DFT results

crystal; symmetry; case; experiment; functional; remark; result
Zr3Co4Zn; R-3m; -; -; DFT (PBEsol); -; "transverse acoustic velocity v_T in polycrystalline form 2.638 km/s; Debye temperature derived from elastic moduli 361.8 K"
Cu2HgBrCl2I; P1; +1.6% biaxial strain in the (001) plane; -; r2SCAN meta-GGA; -; lowest optical phonon frequency at Γ (imaginary shown as negative) 27.42 1/cm
SrO2; P42/mnm; -; -; BEEF-vdW; -; total energy with respect to the C2/c structure 93.21 meV/atom
Cd4MgHgSe5Te; #8; -; -; r2SCAN meta-GGA; -; electron effective mass 0.09 m0
LiZrIrSn; #216; -; -; DFT (PBEsol); -; calculated smallest direct gap 1.971 eV
C40 CrSi2; -; biaxial ε_∥ = -3%, (0001) plane; unstrained CrSi2 (P6422): highest zone-centre phonon 456 cm⁻¹ (single crystal, 295 K, circularly polarised Raman); BLYP; without LO-TO splitting; maximum zone-center phonon frequency (no LO-TO splitting) 443 1/cm
Co7Au; #225; -; -; DFT (PBEsol); -; "electronic DOS in a window of about ±0.2 eV centered on the Fermi energy 1.210 states/eV per atom; spin polarization near the Fermi level -76.90 %; VRH shear modulus G 103.6 GPa; Young's modulus E in the Hill approximation 269.9 GPa; C11 303.6 GPa; C12 190.2 GPa"
cubic perovskite BaMoO3; Pm-3m; +1% uniaxial strain along [001], other dimensions held; -; PET-OMat-S (machine-learned potential); without LO-TO splitting; maximum zone-center phonon frequency (no LO-TO splitting) 463 1/cm